{"formula": "Mg2SiO4", "sg": "#164", "case": "uniaxial [0001] strain of +1%", "xc": "rigid-ion Morse (force field)", "V/N [Å³ per atom]": 10.8, "observed": "unstrained Mg2SiO4 (Pnma): volume = 10.34 Å³/atom (diffraction)"}
{"formula": "ScInGa2O6", "sg": "#164", "xc": "DFT-PBE", "V/N [Å³ per atom]": 11.8}
{"formula": "GeTiO3", "sg": "#148", "case": "ε_biax = -2% in the (0001) plane", "xc": "MS2", "m_e* [m_0]": 1.42}
{"formula": "zinc-blende SiSn", "xc": "LAK", "theoretical direct band gap [eV]": 1.129}
{"formula": "Ge2SeTe", "sg": "#31", "xc": "DFT (LDA)", "theoretical direct band gap [eV]": 0.555}
{"formula": "Na2SnCSiO7", "sg": "P21/m", "xc": "DFT-PBEsol", "a-axis length [Å]": 5.277, "lattice parameter b [Å]": 6.648, "c-axis lattice parameter [Å]": 9.122, "density ρ [g/cm^3]": 3.288, "nearest-neighbor distance averaged over all atoms [Å]": 1.656, "angle between the a and c axes of the conventional cell [deg]": 91.55}
{"formula": "Li6MgF8", "sg": "Fm-3m", "xc": "PBEsol+D3(BJ)", "harmonic mean of the directional hole effective masses [m_0]": 3.545}
{"formula": "CsCu3S2", "sg": "#164", "case": "uniaxial [1-100] strain of -4.5%", "xc": "DFT-HSE06", "theoretical E_g [eV]": 2.45}